Sn$_4$Si$_9$C (Cm), +1.6% uniaxial strain along [001] by HISS+SOC => ΔE vs. the undeformed cell 3.067 meV per atom, σ (uniaxial, tension positive) 2.852 GPa
ordered In$_{0.5}$Al$_{0.5}$Ag$_3$ (P4/mmm) by SevenNet-l3i5 (machine-learned potential) => atomic volume 18.2 Å³ per atom
Mn$_6$O (P$\bar{3}$1m) by PBEsol+DMFT => highest long-lived on-site d-electron moment in the paramagnetic (PM) phase 0.636 μB, largest equal-time local magnetic moment of any d shell 2.175 μB, quasiparticle mass enhancement 1/Z 1.834
Cd$_2$Mg$_3$S$_3$Se$_2$ (Imm2) by BEEF-vdW => directionally averaged hole effective mass (harmonic mean) 0.527 m0
HgPbSTe (R3m) by r2SCAN => atomic volume 35.0 Å³ per atom
La$_2$CdZnSb$_2$O$_2$ (P$\bar{4}$m2) by BEEF-vdW => formation energy from the elements -1.76 eV per atom
TlSe-type thallium indium ditelluride, -3% biaxial strain in the (100) plane by PET-OMat-S (machine-learned potential) => atomic volume 33.7 Å³ per atom [expt.: unstrained TlInTe2 (I4/mcm): volume 32.38 Å³/atom (diffraction)]
Ag2CuIn (P4/mmm) by MGGAC (remark: doubtful) => average Fermi velocity 12.34 10⁵ m/s
Fe$_2$RuNi$_2$Cu (C2), spins parallel by r2SCAN (remark: doubtful) => atomic volume 11.8 Å³ per atom
Mn$_2$CoIn (F$\bar{4}$3m), +3.6% biaxial strain in the (001) plane by GAM => DOS near E$_F$ (about ±0.2 eV) 1.135 states/eV per atom, average Fermi velocity 2.602 10⁵ m/s, spin polarisation near the Fermi level -48.79 %, maximum site-projected spin moment 4.080 μB
Cs2Ag3I2Br3 (C2/m) by HSE06 => electron effective mass 0.31 m0
BiAs$_7$S$_{12}$ (Pm) by HSE06+D3(BJ) (remark: doubtful: it includes the strain energy of another functional's geometry) => formation energy from the elements -0.23 eV per atom